First-principles data

crystal & space group & experiment & method & remark & spin moment per Cu atom [Bohr magnetons] \\
\hline
BaSm2CuO5 & Pnma & - & r2SCANh & 4f moments left out & 0.68 \\
triclinic WCuO$_4$ & P$\bar{1}$, triclinic & ordered moment = 0.67 μB (triclinic cuproscheelite, for Cu) & HSE06 hybrid DFT & - & 0.77 \\
CuSiO3·H2O & R-3 & - & r2SCAN+U & - & 0.74 \\
monoclinic CuO & - & ordered moment = 0.6 μB (monoclinic, for Cu) & r2SCAN+rVV10 & - & 0.58 \\